1. Rb2Ge2O3 [I2_13, cubic]: TASK theoretical bandgap energy 2.9 eV
2. Ge2Te3 [P-31m, trigonal]: r2SCAN+rVV10 bulk elastic modulus 17 GPa
3. HgIn [P4/mmm]: r2SCAN+rVV10 mean atomic volume 25 Å3/atom [lab value: HgIn (R-3m): volume 24.12 Å³/atom (diffraction)]
4. PbCa2 [Pnma, orthorhombic]: DFT (r2SCAN) bulk elastic modulus 31 GPa
5. delafossite AlCuO2 [R-3m, rhombohedral], temperature: 300: Boltzmann equation in the hybrid HSE06 HSE06-BTE ⟨κl⟩ at 300 K 60.74 W/(m K), lowest directional lattice thermal conductivity at 300 K from the Boltzmann transport equation with HSE06 52.94 W/(m K), ratio of κL along the most conductive direction to that along the least conductive at 300 K (Boltzmann transport, HSE06) 1.44, mean relative phonon linewidth at 300 K (BTE, HSE06) 0.87 %, coherence fraction κC/κL at 300 K (HSE06, BTE) 0.24 % [lab value: thermal conductivity 3.5 W/(m K) (delafossite, 298 K, bulk material)]
6. CdMgSi2P4 [Pc, monoclinic]: HSEsol εs 10
7. MgCdBiSb3 [P1]: r2SCAN+rVV10 mean atomic volume 31 Å3/atom
8. VO5P [Imm2, orthorhombic]: DFT (r2SCAN) modulus of elasticity in shear 44 GPa, Young's modulus E 106 GPa
9. CaAlO(BO3) [Cccm]: DFT (r2SCAN) ε∞ 2.55, lowest optical phonon frequency ω_opt(Γ) -80 cm⁻¹, maximum phonon frequency ω_max at Γ (with NAC) 1395 cm⁻¹
10. VAuO3 [Imma, orthorhombic]: DFT (r2SCAN) crystal density 5.15 g/cm³, signed distance to the hull of all other phases (positive above) 81 meV per atom, E_coh 5.00 eV atom⁻¹
11. BiAl2InSb2 [I-4m2, tetragonal]: r2SCAN+rVV10 magnetization M 0.0 μB per atom
12. Bi2La4Sb [I-42d, tetragonal], (112) surface plane: DFT (PBEsol) surface energy γ 0.9 J m-2